{"compound": "Ni4YCa", "space_group": "R-3m", "method": "r2SCAN meta-GGA", "volume [Å³/atom]": 15.1}
{"compound": "NbSnS2", "space_group": "P63/mmc", "method": "r2SCAN meta-GGA", "net moment [μB/atom]": 0.00}
{"compound": "Ag2LiP3S9", "space_group": "C2/m", "method": "r2SCAN+rVV10", "shear modulus [GPa]": 10, "Young's modulus [GPa]": 26}
{"compound": "PdCd7Hg8O16", "space_group": "P-1", "system": "without spin polarization", "method": "HSE06 hybrid DFT", "computed band gap [eV]": 1.35}
{"compound": "LaBaF5", "space_group": "P63/mmc", "method": "r2SCAN+U", "shear modulus [GPa]": 25, "Young's modulus [GPa]": 69}
{"compound": "ordered InGa0.5Al0.5O3", "space_group": "P-6m2", "method": "the study of doping limits (r2SCAN, against HSE06's band edges)", "p-type doping limit above the valence-band top [eV]": 1.01, "n-type doping limit below the conduction-band bottom [eV]": -1.11}
{"compound": "SnMoSb", "space_group": "P4/mbm", "method": "r2SCAN meta-GGA", "density [g/cm³]": 8.97, "energy above competing phases [meV/atom]": 93, "cohesive energy [eV/atom]": 3.73, "states at Fermi level [per eV per atom]": 0.54}
{"compound": "hafnium silicon selenide (HfSiSe)", "space_group": "P-3m1", "method": "r2SCAN+rVV10", "bulk modulus [GPa]": 58}
{"compound": "Ta4Pb5O15", "space_group": "P-3c1", "method": "r2SCAN meta-GGA", "mean surface energy of the equilibrium shape [J/m²]": 0.53, "share of the equilibrium shape on its main form of face [%]": 52, "flatness of the equilibrium shape": 2.39, "elongation of the equilibrium shape": 1, "sphericity of the equilibrium shape": 0.79, "formation energy of a 5 nm particle [eV per atom]": -2.317}
{"compound": "Ca3GeSe2S2", "space_group": "Cmc21", "method": "r2SCAN+rVV10", "energy above competing phases [meV/atom]": 44}
{"compound": "Cd2AgTlSe4", "space_group": "I-4", "method": "r2SCAN meta-GGA", "energy of formation [eV/atom]": -0.50}
{"compound": "Cd3Ni2Ti", "space_group": "Fd-3m", "method": "r2SCAN meta-GGA", "bulk modulus [GPa]": 111}
{"compound": "LiTa2O4N", "space_group": "Cmcm", "method": "HSE06 hybrid DFT", "computed band gap [eV]": 3.92}
{"compound": "W3RbTe3", "space_group": "P63/m", "method": "r2SCAN+rVV10", "bulk modulus [GPa]": 35}
{"compound": "La2CaO2", "space_group": "I4/mmm", "method": "r2SCAN meta-GGA", "computed band gap [eV]": 0.00}
{"compound": "κ-alumina", "method": "r2SCAN meta-GGA", "density [g/cm³]": 3.77, "cohesive energy [eV/atom]": 6.42, "lab value": "density = 3.72 g/cm³ (κ); Al2O3 (phase not stated): cohesive energy = 6.386 eV per atom (heats of formation)"}
{"compound": "Tl3MgCdTa3O14", "space_group": "R-3m", "method": "r2SCAN+rVV10", "computed least direct gap [eV]": 0.99}
{"compound": "Bi2La3Se3", "space_group": "I4/mmm", "method": "r2SCAN+rVV10", "net moment [μB/atom]": 0.00}
{"compound": "Ag7RhP8N16", "space_group": "P2", "system": "(100) surface", "method": "r2SCAN meta-GGA", "remark": "may be polar", "surface energy [J/m2]": 1.48}
{"compound": "Al4ThC4", "space_group": "I4/m", "method": "r2SCAN meta-GGA", "density [g/cm³]": 5.73, "energy above competing phases [meV/atom]": -29, "cohesive energy [eV/atom]": 5.98}
{"compound": "Ni23Li2O24", "space_group": "P2/m", "method": "r2SCAN+U", "net moment [μB/atom]": 0.00}
{"compound": "pyrochlore samarium pyrogermanate", "method": "HSE06 hybrid DFT", "energy of formation [eV/atom]": -2.62}
{"compound": "Th2Ac2O7", "space_group": "Fd-3m", "method": "HSE06 hybrid DFT", "computed least direct gap [eV]": 3.88}
{"compound": "NaNO3", "space_group": "R-3", "method": "r2SCAN+rVV10", "volume [Å³/atom]": 12.3, "lab value": "NaNO3 (R-3c): volume = 12.48 Å³/atom (293 K, diffraction)"}